Calculated properties

We ran PBE on trigonal AlGaInSb3 (No. 156) (+2.25% uniaxial strain along [1-100]) and found that its V/N is 32.6 Å3/atom.
As measured, GeO2 (P42/mnm) has a volume of 9.23 Å³/atom (diffraction). When β-quartz GeO2 (No. 180) is calculated with PBE, the V/N is 16.8 Å3/atom.
We ran GFN1-xTB (tight binding) on orthorhombic Co3NiSi8 (No. 65) and found that its V/N is 13.9 Å3/atom.
We ran PET-MAD-S 1.6 (machine-learned potential) on Sn2SSe (R-3m) and found that its V/N is 26.0 Å3/atom.
We ran LDA on wurtzite GaSb (P63mc) (+2% biaxial strain in the (10-10) plane) and found that its V/N is 28.8 Å3/atom.
When hexagonal B2NP (No. 187) is calculated with LDA, the V/N is 11.8 Å3/atom.
Experiment gives IRb (Fm-3m) a volume of 49.21 Å³/atom (diffraction). We ran LDA on CsCl-type IRb (No. 221) and found that its V/N is 38.4 Å3/atom.
We ran PBE on orthorhombic Cd3SeTe2 (No. 44) (+0.75% biaxial strain in the (001) plane) and found that its V/N is 34.4 Å3/atom.